[r2SCANh] hexagonal perovskite MgBa₃Sb₂O₉: lattice parameter a = 5.845 Å, lattice parameter c = 14.416 Å; vs observed: a = 5.844, c = 14.409 Å (diffraction)
[AM05] NbN [Fm-3m]: atomic volume = 10 A^3/atom; vs observed: volume = 10.50 Å³/atom (diffraction)
[r2SCAN+D3] m-NbLaO₄: lattice parameter a = 7.338 Å, b-axis length = 11.490 Å, lattice parameter c = 5.202 Å, beta = 130.95 °; vs observed: a = 5.558, b = 11.529, c = 5.201 Å (monoclinic fergusonite, 300 K, I2/a setting, powder XRD, on the paper's own axes)
[SCAN] orthorhombic ZnSiN₂: computed band gap = 3.9 eV
[revPBE] mullite-type Mn₂BiO₅: elastic tensor component C33 = 236 GPa, elastic tensor component C44 = 68.0 GPa, elastic tensor component C66 = 60.7 GPa
[HSEsol] sodium oxide (Na₂O₂) [P-62m]: lattice parameter a = 6.121 Å, lattice parameter c = 4.403 Å; vs observed: a = 6.22, c = 4.47 Å (hexagonal)
[BLYP] olivine-type Mg₂GeSe₄: E_form = -0.9 eV atom⁻¹
[r2SCAN+D3] orthorhombic PdGe: lattice parameter a = 5.734 Å, b-axis length = 3.547 Å, lattice parameter c = 6.237 Å; vs observed: a = 5.782, b = 3.481, c = 6.259 Å (on the paper's own axes)
[GGA-PBE] tetragonal Mo₅Si₃ [I4/mcm]: atomic volume = 14 A^3/atom; vs observed: volume = 14.17 Å³/atom (diffraction)
[BEEF-vdW] rhombohedral TaAgO₃ [R3c]: computed minimum vertical gap between the valence and conduction bands = 2.46 eV
[AM05] thallium copper niobium selenide (Tl₃CuNb₂Se₁₂) [P2₁/c] (remark: it relaxed far from the starting structure): lattice parameter a = 9.778 Å, b-axis length = 13.630 Å, lattice parameter c = 17.045 Å, beta = 119.28 °
[r2SCAN+D4] Mn-Pt compound MnPt [P4/mmm]: atomic volume = 15 A^3/atom; vs observed: volume = 14.66 Å³/atom (diffraction)
[DFT-LDA] CuBaB₂O₅ [C2]: high-frequency relative permittivity = 4.46
[r²SCAN] La2Zr2O7 [Fd-3m]: compression modulus = 170 GPa; vs observed: bulk modulus = 168 GPa (powder, synchrotron XRD in a diamond anvil cell)
[RPBE, Reuss's bound, as under hydrostatic pressure] monazite LaPO₄: compression modulus = 80 GPa; vs observed: bulk modulus = 99 GPa (monazite)
[HSE] beryllium telluride (BeTe) [F-43m]: compression modulus = 60 GPa; vs observed: bulk modulus = 66.8 GPa
[OFR2] Cd₄P₂I₃ [Pbca]: lattice parameter a = 12.553 Å, b-axis length = 12.944 Å, lattice parameter c = 12.653 Å; vs observed: a = 12.654, b = 12.89, c = 12.725 Å (diffraction, on the paper's own axes)
[HSE] orthorhombic FeYO₃, geometry from r2SCAN with Grimme's D3 correction (remark: on the structure from r²SCAN+D3): high-frequency relative permittivity = 4.96
[LAK] rhombohedral Sm: lattice parameter a = 3.770 Å, lattice parameter c = 27.114 Å; vs observed: a = 3.621, c = 26.25 Å (9R, hexagonal axes)
[optB88-vdW] rhenium carbide (Re₂C) [P6₃/mmc]: atomic volume = 12 A^3/atom
[r2SCAN+D4] cerium ruthenium phosphide (CeRu₄P₁₂) [Im-3]: atomic volume = 15 A^3/atom
[RPA] alpha-MgH₂, using the r²SCAN-relaxed structure: cohesive energy E_coh = 2.29 eV atom⁻¹; vs observed: cohesive energy = 658.3 kJ/mol (enthalpy of atomisation at 298 K)
[optB88-vdW] lithium calcium osmium oxide (LiCa₃OsO₆) [R-3c] (remark: in its own antiferromagnetic order): magnetization M = 0.0 μB per atom
[SCAN] Pb₂VO₈Se₂Cl [P2₁]: E_form = -1.5 eV atom⁻¹